Calculated properties

| formula | space group | system | functional | remark | result | measured |
|---|---|---|---|---|---|---|
| tetragonal ordered GaP<sub>0.2</sub>Sb<sub>0.8</sub> | I-4, tetragonal | 3 GPa | PET-OMAD-S (machine-learned potential) | - | elastic constant C44 41.56 GPa; Poisson's ratio (Hill average) 0.303; longitudinal speed of sound in a polycrystal 4.354 km/s; transverse speed of sound in a polycrystal 2.316 km/s; elastic Debye temperature 262.7 K | - |
| orthorhombic VCr<sub>2</sub>InB<sub>4</sub> | Pmmm, orthorhombic | - | optB86b-vdW | - | density of states within about 0.2 eV of the Fermi level 0.529 states/eV per atom | - |
| orthorhombic HfZr<sub>3</sub>Mo<sub>2</sub>Ge<sub>4</sub> | Amm2, orthorhombic | - | GGA-PBEsol | - | formation energy -0.74 eV per atom | - |
| monoclinic PtTa<sub>2</sub>Te<sub>6</sub> | C2/m, monoclinic | lattice fixed to that of PtV<sub>2</sub>Te<sub>6</sub> | r²SCAN | - | density of states within about 0.2 eV of the Fermi level 0.468 states/eV per atom | - |
| cubic Pb<sub>7</sub>SnSe<sub>8</sub> | Fm-3m, cubic | -0.5% equibiaxial strain in (001) | HSE | - | volume 28.8 Å³ per atom | - |
| V2Pt2Se5Te3 | P3m1 | - | r²SCAN+rVV10 | - | calculated band gap 0.00 eV | - |
| hexagonal RbCoO<sub>2</sub> | P6<sub>3</sub>/mmc, hexagonal | - | LDA+U | - | bulk modulus 158 GPa | - |
| monoclinic Co<sub>2</sub>Cu<sub>5</sub>Ni<sub>5</sub> | C2/m, monoclinic | - | HSE | - | net magnetic moment 0.66 μB per atom | - |
| tetragonal W<sub>7</sub>Ge | I4/mmm, tetragonal | - | r²SCAN | - | volume 15.7 Å³ per atom | - |
| cubic spinel MgMn2O4 | Fd-3m | - | OFR2 | - | net magnetic moment 1.14 μB per atom | MgMn2O4 (phase not stated): saturation moment per atom = 0.029 μB (4.2 K, approximate) |
| scrutinyite-type stannic oxide | - | -1.5% equibiaxial strain in (100) | SCAN | - | median energy of the optical transitions 9.751 eV; energy relative to the unstrained cell 3.744 meV/atom; mean in-plane stress, positive in tension -3.628 GPa | - |
| rhombohedral platinum | R-3m, rhombohedral | - | r²SCAN | - | volume 15.4 Å³ per atom | Pt (Fm-3m): volume = 15.09 Å³/atom (diffraction) |
| trigonal RhCu<sub>2</sub>Al<sub>3</sub> | P-3m1, trigonal | - | BEEF-vdW | - | formation energy -0.51 eV per atom | - |
| rhombohedral As<sub>4</sub>Te<sub>3</sub> | R-3m, rhombohedral | -0.8% equibiaxial strain in (0001) | r²SCAN | doubtful | density of states within about 0.2 eV of the Fermi level 0.106 states/eV per atom | - |
| orthorhombic Li<sub>8</sub>SnGeO<sub>8</sub> | Amm2, orthorhombic | +4.5% shear deformation between [010] and [001] | WC | - | hole mass (harmonic mean over directions) 1.583 m_e | - |
| monoclinic SrPdP<sub>6</sub> | C2/m, monoclinic | - | WC | - | volume 20.6 Å³ per atom | - |
| rhombohedral TiIn<sub>2</sub>AlO<sub>6</sub> | R3, rhombohedral | +1% equibiaxial strain in (0001) | r²SCAN | - | strain normal to the (0001) plane -1.043 % | - |
| trigonal CsKGe<sub>2</sub>Sb<sub>2</sub> | P3m1, trigonal | - | LDA | - | volume 31.9 Å³ per atom | - |
| C4F6 | R-3m | at 3 GPa | rVV10 | - | volume 11.3 Å³ per atom | - |
| cubic Re<sub>3</sub>Ge | Pm-3n, cubic | - | r²SCAN | without LO-TO splitting | highest zone-center phonon frequency 212 cm⁻¹ | - |
| tetragonal W<sub>2</sub>IrPtNi<sub>2</sub> | P4mm, tetragonal | lattice fixed to that of W<sub>2</sub>CoPtNi<sub>2</sub> | PET-OMat-S (machine-learned potential) | - | shear modulus (Hill average) 130.0 GPa; Young's modulus (Hill average) 344.3 GPa; elastic constant C11 559.9 GPa; elastic constant C12 182.1 GPa; elastic constant C13 256.3 GPa; elastic constant C33 437.3 GPa | - |
| monoclinic CdMnSe<sub>2</sub> | Cm, monoclinic | - | GGA-PBEsol | - | formation energy -0.39 eV per atom | - |
| tetragonal WRu<sub>8</sub> | I4/mmm, tetragonal | - | BEEF-vdW | - | density of states within about 0.2 eV of the Fermi level 1.169 states/eV per atom | - |
| monoclinic MgMn<sub>2</sub>Hg<sub>2</sub>Te<sub>5</sub> | Cm, monoclinic | (010)-layered antiferromagnetic order | HSE | - | net magnetic moment 0.00 μB per atom | - |
| Na3PSe4 | Pmn21 | - | PET-OMat-S (machine-learned potential) | - | formation energy -0.70 eV per atom | - |
| trigonal silicon carbide | P3m1, trigonal | +2% [1-100] uniaxial strain | mBJ | - | onset of strong absorption (10 per μm) 5.556 eV; reflectance at 589 nm 18.75 %; refractive index at 589 nm 2.528; extinction coefficient at 589 nm 0.000; refractive index at 193 nm 3.894; extinction coefficient at 193 nm 0.755 | unstrained SiC (moissanite, P63mc): refractive index = 2.69 (single crystal) |
| monoclinic SnTeSe<sub>4</sub> | C2/m, monoclinic | - | LDA | doubtful: it relaxed to a cell whose proportions differ from the given one's by over 8% | lowest optical phonon at the zone centre (negative if imaginary) 48.55 cm⁻¹ | - |
| CsCl-type neptunium arsenide | - | - | PET-OMat-S (machine-learned potential) | - | bulk modulus 87 GPa | NpAs (Fm-3m): bulk modulus = 75.3 GPa (295 K, High-pressure X-ray diffraction) |
| monoclinic Hg<sub>3</sub>PI<sub>3</sub> | Pm, monoclinic | lattice fixed to that of Hg<sub>3</sub>AsI<sub>3</sub> | GGA-PBEsol | - | hole mass (harmonic mean over directions) 0.258 m_e; shear modulus (Hill average) 6.36 GPa; Young's modulus (Hill average) 16.46 GPa; Poisson's ratio (Hill average) 0.293; longitudinal speed of sound in a polycrystal 1.817 km/s | - |
| hexagonal CoPb<sub>8</sub> | P-62m, hexagonal | - | PET-OMat-S (machine-learned potential) | - | volume 29.3 Å³ per atom | - |
| BaPdAs | P-6m2 | - | GW (G₀W₀@PBEsol) | - | mean Fermi velocity 4.384 10⁵ m/s | - |
| tetragonal MgBeSi<sub>2</sub>As<sub>4</sub> | I-4, tetragonal | -2% equibiaxial strain in (001) | HSE | - | strain normal to the (001) plane 1.844 % | - |